DFT results

Within HSE06, Ta2O5 [I4/mmm] is found to have a computed direct band gap of 3.018 eV. Experimentally, Ta2O5 (Amm2) has a band gap of 4.0 eV (powder, diffuse reflectance).
In2O3 [C2/m] (+2% biaxial strain in the (100) plane, other dimensions held) was studied in r2SCAN+D4, where its computed direct band gap equals 1.403 eV. Experiment gives unstrained In2O3 (cubic, Ia-3) a band gap of 2.8 eV.
BaSrZr2O6 [Imm2] (biaxially strained by -2% in the (010) plane) was studied in revPBE, where its computed direct band gap equals 3.722 eV.
Within HSE06@PBE, CdZn3O4 [Amm2] (at the lattice parameters of MgZn3O4) is found to have a computed direct band gap of 1.985 eV. In experiments on CdZn3O4 (alloy, P63mc), the band gap is 2.46 eV (film, near-band-edge luminescence).
Within PBE0, BaCaHf2O6 [P4/mmm] is found to have a computed direct band gap of 6.306 eV.
Within HSE06, a sheet of BiPTa2O4S4 is found to have a computed direct band gap of 3.422 eV.
Within HSE06@PBE, Na2Au4CdS4 [Ibam] is found to have a computed direct band gap of 2.547 eV.
PbSb2O6 [R-3m] (external pressure of 1.5 GPa) was studied in B3LYP, where its computed direct band gap equals 3.847 eV.
Within GW (G0W0 from LDA), Zn3SeTe2 [P3m1] is found to have a computed direct band gap of 1.382 eV.
Within r2SCAN, Ga8SnGeO16 [P-1] (biaxially strained by -3% in the (010) plane) is found to have a computed direct band gap of 3.078 eV.
GaAl2PAs2 [P3m1] (external pressure of 2 GPa) was studied in PBEsol, where its computed direct band gap equals 1.476 eV.
Within PBEsol, Sr3Hf2ZrO9 [P4/mmm] (biaxially strained by +1.5% in the (001) plane) is found to have a computed direct band gap of 3.619 eV.
Within GW (G0W0 from PBEsol), wurtzite ZnO [P63mc] (uniaxial strain ∥ [0001]: -1.2%) is found to have a computed direct band gap of 1.921 eV. Experimentally, unstrained ZnO (wurtzite, P63mc) has a band gap of 3.37 eV.
Within AM05, GaInO3 [R3c] is found to have a computed direct band gap of 1.555 eV. Experimentally, GaInO3 (β-Ga2O3 type, C2/m) has a band gap of 3.3 eV (approximate).
A 2D sheet of WCrO6 was studied in PBEsol, where its computed direct band gap equals 1.349 eV.
Within GW (G0W0 from PBE), Al4TeSeS2 [P3m1] is found to have a computed direct band gap of 2.111 eV.
Al4O5 [Cmcm] (at the lattice parameters of Fe4O5) was studied in HSE06, where its computed direct band gap equals 1.246 eV.
rhombohedral KNbO3 (biaxially strained by +1% in the (0001) plane) was studied in GW (G0W0 from PBEsol), where its computed direct band gap equals 5.226 eV.
HfZrS3Se [P3m1] (+2% uniaxial strain along [0001]) was studied in GW (G0W0 from PBE), where its computed direct band gap equals 2.052 eV.
Within PBEsol+D3(BJ), Cd2HgSeTe2 [P3m1] ((0001) in-plane biaxial strain of +1.5%, no out-of-plane cell relaxation) (remark: doubtful: the gap is so narrow that the bands may be crossed or inverted) is found to have a computed direct band gap of 0.015 eV.
alpha-NaAlO2 ((0001) in-plane biaxial strain of +2.4%, no out-of-plane cell relaxation) was studied in GW (G0W0 from PBEsol), where its computed direct band gap equals 6.900 eV.
Ga5PAs4 [R3m] (biaxially strained by -1% in the (0001) plane) was studied in PBE, where its computed direct band gap equals 0.432 eV. Experimentally, GaP0.2As0.8 (alloy, F-43m) has a band gap of 1.67 eV (polycrystal, 1e+17 carriers per cm³, 300 K, direct, electroreflectance).
Within HSE06@PBE, Ag2Li2OI2 [I4/mmm] (at the lattice parameters of Na2Li2OI2) is found to have a computed direct band gap of 3.521 eV.
NaLiNb2O6 [R3] (-2.4% uniaxial strain along [0001], other dimensions held) was studied in HSE06@PBE, where its computed direct band gap equals 5.260 eV.